Simulation summary

## CaTaO₂N in Pmc2₁
r²SCAN results
E_form: -2.68 eV atom⁻¹

## beta-NbPt₃
optB88-vdW results
V/N: 16.0 A^3/atom
experiment: volume 15.35 Å³/atom (diffraction)

## CdI2-type VCl₂ in P3̄m1
RPBE results
remark: it relaxed far from the starting structure
calculated bandgap energy: 1.57 eV

## Sm-211 (BaSm₂CuO₅)
HSE06+D3 results
remark: 4f levels left out
calculated bandgap energy: 3.70 eV

## Ti₂GaN in P6₃/mmc
r²SCAN results
K0: 172 GPa
experiment: bulk modulus 189 GPa (hexagonal, fit to compression data up to about 50 GPa)

## cubic perovskite KMnF3 in Pm-3m
GGA-PBEsol results
remark: in its own antiferromagnetic order
net magnetic moment μ: 0.00 Bohr magnetons per atom

## MnGa₄ in Im3̄m
AM05 results
V/N: 16.8 A^3/atom

## CsGdZnTe₃ in Cmcm
GGA-PBE results
site-resolved spin magnetic moment of Gd: 6.90 μ_B

## haydeeite (Cu₃Mg(OH)₆Cl₂)
RPBE results
lattice constant a: 6.436 Å
c: 5.994 Å
experiment: a = 6.273, c = 5.747 Å (293 K, diffraction)

## Heusler Mn₂VAl in Fm3̄m
vdW-DF3-opt2 results
site-resolved spin magnetic moment of Mn: 1.31 μ_B
site-resolved spin magnetic moment of V: 0.65 μ_B
experiment: ordered moment 1.5 μB (for Mn, give or take 0.3, by neutron diffraction), ordered moment 0.9 μB (for V, by neutron diffraction)

## Cu₂ZnSnS₄ in I4̄
r2SCAN0 results
lattice constant a: 5.424 Å
c: 10.810 Å
experiment: a = 5.428 Å (kesterite)

## Mg₁₀Si₃O₁₄(OH)₄ in Pnn2
HSE results
V/N: 8.9 A^3/atom
experiment: volume 8.94 Å³/atom (diffraction)